Calculated properties

crystal; space group; case; experiment; functional; remark; result
Ti2VSe6; C2/m; -; -; rev-vdW-DF2; -; formation energy -1.0 eV/atom
WMo2VSe8; P3m1; -; -; rVV10; without LO-TO splitting; highest-frequency Γ mode without LO–TO splitting 329 cm⁻¹
Mn2IrCo2CuAl2; I222; -; -; PBEsol; -; "average DOS within approximately ±0.4 eV of the Fermi level 0.576 states/eV per atom; degree of spin polarisation around EF 24.66 %; largest local spin magnetic moment μ_spin 2.995 μB; energy measured from that of the P-4m2 ordering with an unlike-pair fraction of 100% -5.206 meV per atom"
HfZr3S6Se2; R-3m; -; -; PBEsol; -; compression modulus 41 GPa
Cs2SiF6; Fm-3m; -2% biaxial strain in the (111) plane; unstrained Cs2SiF6 (Fm-3m): volume = 19.52 Å³/atom (diffraction); PET-OMat-S (machine-learned potential); -; atomic volume 20 A^3/atom
Na3AlF6; I4/mmm; at 10 GPa; -; HSE06; -; computed energy gap 7.8 eV
AlTe; Fm-3m; -; -; N12-SX; -; "average DOS within approximately ±0.2 eV of the Fermi level 0.374 states/eV per atom; mean Fermi velocity ⟨vF⟩ 11.72 10⁵ m/s"
LiYbAg2Sb2; P-3m1; biaxial ε∥ = +3%, (0001) plane; -; HSE06; -; computed energy gap 0.0 eV
InGaS3; Cmc21; biaxial ε∥ = +2.4%, (010) plane; unstrained InGaS3 (P61): band gap = 2.73 eV (imaging spectroscopic ellipsometry); r²SCAN+rVV10; -; computed direct gap Eg,dir 1.938 eV
Zr3Si5C6Ge2; P3m1; -; -; rev-vdW-DF2; -; atomic volume 14 A^3/atom
zinc-blende CdS; F-43m; shear strain of +0.75% between the [110] and [001] directions; unstrained CdS (P63mc): electron mass = 0.2 m_e (300 K); PBEsol; -; electron effective mass 0.11 m_0
Y2Mo2O7; Fd-3m; -; -; HSE06; -; largest local spin magnetic moment μ_spin 1.802 μB
MgGeSi2N4; I-4; -; -; r2SCAN; -; "unit cell dimension a 4.813 Å; c-axis length 7.863 Å; D_calc 3.814 g/cc; average nearest-neighbor distance 1.867 Å"
FeRhNi6; Fmmm; -; -; MACE-MPA-0 (machine-learned potential); -; "arithmetic mean of the Voigt and Reuss shear moduli 91.24 GPa; Hill-averaged Young's modulus 238.6 GPa; ν (Hill average) 0.307; vL (polycrystal) 5.978 km s⁻¹; S-wave velocity of the polycrystalline material 3.153 km s⁻¹; Debye temperature derived from elastic moduli 464.2 K"
Ca2ZrTiN4; P4mm; -; -; HSE06; -; computed energy gap 2.1 eV
Ti3Ru2Cu; I4/mmm; I4/mmm ordering, 67% unlike pairs; -; PBEsol; -; computed energy gap 0.0 eV
BaZnBi2; I4/mmm; -; -; MACE-MPA-0 (machine-learned potential); doubtful: it relaxed to a cell whose proportions differ from the given one's by over 8%; atomic volume 33 A^3/atom
Ag3TlZrS4; P-43m; biaxial ε∥ = +1%, (001) plane; -; rMGGAC; -; hole effective mass (harmonic mean over directions) 0.911 m_0
W2MoSe3STe2; P1; P1 ordering, 38% unlike pairs; -; HSE06+D3; -; computed energy gap 1.4 eV
FeCo2B4; Immm; -; -; r2SCAN; -; "average DOS within approximately ±0.2 eV of the Fermi level 0.296 states/eV per atom; degree of spin polarisation around EF 32.00 %; arithmetic mean of the Voigt and Reuss shear moduli 152.5 GPa; Hill-averaged Young's modulus 386.8 GPa; largest local spin magnetic moment μ_spin 2.118 μB; ν (Hill average) 0.269"
BaMg2Si2O7; C2/c; -; -; PBEsol; -; "lowest optical-branch frequency at the BZ center (negative for an imaginary mode) 58.46 cm⁻¹; ⟨ε∞⟩ 2.943; mean long-wavelength refractive index 1.716"
Co7Ni5; Pmm2; -; -; HSE06; doubtful: the cell isn't fully relaxed; formation energy -0.1 eV/atom
Sr2Cu2CoO2S2; I4/mmm; -; -; r2SCAN; doubtful: it includes the strain energy of another functional's geometry; formation energy -1.5 eV/atom
NaHF2; R-3m; -; -; PBEsol; -; "elastic constant C33 95.02 GPa; elastic constant C44 6.16 GPa; ν (Hill average) 0.355; vL (polycrystal) 4.746 km s⁻¹; S-wave velocity of the polycrystalline material 2.247 km s⁻¹; Debye temperature derived from elastic moduli 328.0 K"
Pb4Sn3S7; Imm2; -4.5% [100] uniaxial strain, lateral dimensions fixed; -; PET-OMat-S (machine-learned potential); -; "ΔE vs. the undeformed cell 15.40 meV per atom; longitudinal stress in uniaxial tension (+) or compression (−) -4.294 GPa"
CaLa2IrO6; R-3; -; -; r2SCAN; -; atomic volume 14 A^3/atom
MgZnIn4Se8; R3m; -; -; MACE-MPA-0 (machine-learned potential); -; atomic volume 26 A^3/atom
NbWB2; Amm2; -; -; PET-OMat-S (machine-learned potential); -; formation energy -0.6 eV/atom
BiNO2F6; Cmmm; -; -; r²SCAN+D3(BJ); doubtful: two programs disagree under rev-vdW-DF2; atomic volume 14 A^3/atom
N; P63/mmc; 0.5 GPa; N2 (solid) at ambient pressure: refractive index = 1.22 (at 488 nm, 60 K); rev-vdW-DF2; -; "threshold energy for strong absorption (10 per micrometer) 7.440 eV; reflectance at 589 nm 3.416 %; optical constant n at 589 nm 1.453; extinction coefficient κ (λ = 589 nm) 0.000; optical constant n at 193 nm 1.653; extinction coefficient κ (λ = 193 nm) 0.000"
UAu2; Cmcm; -; UAu2 (P6/mmm): ordered moment = 1 μB (for U, 2 K, magnetometry and neutron diffraction); rVV10; -; "average DOS within approximately ±0.2 eV of the Fermi level 1.993 states/eV per atom; degree of spin polarisation around EF 66.12 %; largest local spin magnetic moment μ_spin 2.221 μB"
LaNi4Ag; F-43m; with the lattice vectors of LaPt4Ag; -; SCAN; -; "average DOS within approximately ±0.2 eV of the Fermi level 1.019 states/eV per atom; degree of spin polarisation around EF -79.52 %; largest local spin magnetic moment μ_spin 0.623 μB"